First-principles data

Q: What does r²SCAN+rVV10, averaged at 300 K give for InSnPS (P3m1)?
A: The direction-averaged hole mass is 0.37 m0.

Task: estimate the r2SCAN meta-GGA result for cubic ZrO2 (Fm-3m).
Answer: ω$_{max}$(Γ) without LO-TO splitting 575 cm⁻¹, position of the strongest IR band 245 cm⁻¹, fraction of the total IR intensity in the strongest line 100 %, integrated intensity of the strongest infrared band 3990 km/mol per formula unit and summed intensity of all IR-active modes per unit volume 121.29 km/mol per Å³
Experimentally, ZrO2 (monoclinic, P21/c) has a highest zone-centre phonon of 753 cm⁻¹ (powder, Raman spectroscopy).

Task: estimate the r²SCAN+rVV10 result for Li$_2$Ca$_3$Ge$_2$Te$_6$ (R$\bar{3}$m) (remark: without LO-TO splitting).
Answer: highest optical phonon frequency at Γ 344 cm⁻¹

Task: estimate the r2SCAN meta-GGA result for TaNb$_2$O$_3$ (P4$_2$/mmc).
Answer: net magnetization 0.00 Bohr magnetons per atom

Task: estimate the r2SCAN meta-GGA result for ReBe$_5$ (F$\bar{4}$3m).
Answer: net magnetization 0.00 Bohr magnetons per atom

Task: estimate the r2SCAN meta-GGA result for CaNiGeH (P4/nmm).
Answer: net magnetization 0.00 Bohr magnetons per atom

Task: estimate the HSE06 hybrid DFT result for CuScTe$_2$ (P2$_1$/m).
Answer: cell volume per atom 26.4 Å³ per atom

Q: What does r²SCAN+rVV10 give for LuIn$_7$P$_8$S$_{32}$ (C2) (no spin)?
A: The ρ$_{calc}$ is 3.23 g/cm3 and the E$_{coh}$ per atom is 3.68 eV/atom.